First-principles data

Compound & Space group & Case & Method & Remark & Result & measured \\
\hline
Ge1 Ta1 V1 & P3m1 & - & rev-vdW-DF2 & - & electronic DOS in a window of about ±0.2 eV centered on the Fermi energy 0.659 states/eV per atom; Fermi velocity averaged over the Fermi surface 3.206 10⁵ m/s & - \\
α-AlF3 & R-3c & +3% biaxial (0001) strain at constant perpendicular cell length & DFT (PBEsol) & - & E_strain 1.903 meV per atom; average in-plane stress (tensile positive) 1.675 GPa & - \\
As1 Si1 Ta1 & P4/nmm & - & PET-OMAD-S (machine-learned potential) & - & bulk modulus K 162 GPa & - \\
VNb2CN2 & P-6m2 & - & DFT (PBEsol) & without LO-TO splitting & ω_max(Γ) 695 1/cm & - \\
Cd1 S4 Zn3 & Cm & - & DFT (PBEsol) & - & theoretical energy gap 1.69 eV & Cd0.25Zn0.75S (alloy, P63mc): band gap = 3.2 eV (film, optical absorption) \\
hcp Y & P63/mmc & - & DFT (PBEsol) & - & e-ph resistivity at 300 K (I ∥ c) 31.74 micro-ohm cm; dimensionless electron–phonon coupling λel-ph 0.659; electron mean free path at 300 K 2.222 nm & resistivity = 35 μΩ cm (hexagonal, along c), electron–phonon coupling constant = 0.3 (α) \\
rhombohedral BaTiO3 & R3m & - & DFT-LDA & doubtful & harmonic average of the effective mass of holes over crystal directions 1.119 mₑ & - \\
hexagonal Na3Sb & P63/mmc & - & DFT (PBEsol) & - & lattice parameter a 5.318 angstrom; cell length c 9.463 angstrom; crystallographic density Dx 2.733 g/cm^3; average nearest-neighbour interatomic distance 3.109 angstrom & a = 5.36, c = 9.5 Å (α, hexagonal), density = 2.67 g/cm³ (hexagonal, calculated from crystal structure) \\
half-Heusler TiNiGe & F-43m & - & DFT (PBE) & - & electron effective mass m* 0.93 mₑ & - \\
wurtzite GaP & P63mc & - & DFT (PBEsol) & - & bulk modulus K 85 GPa & GaP (zincblende, F-43m): bulk modulus = 88.7 GPa \\
Ag2 Cd1 Y1 & Fm-3m & fixed MgAg2Cd cell & DFT (r2SCAN) & - & electronic DOS in a window of about ±0.2 eV centered on the Fermi energy 0.566 states/eV per atom; Fermi velocity averaged over the Fermi surface 5.674 10⁵ m/s & - \\
Al4 Co1 & I4/m & - & DFT (PBEsol) & - & 300 K lattice-scattering resistivity in the basal plane 20.45 micro-ohm cm; e-ph resistivity at 300 K (I ∥ c) 9.742 micro-ohm cm; dimensionless electron–phonon coupling λel-ph 0.324; electron mean free path at 300 K 9.358 nm & - \\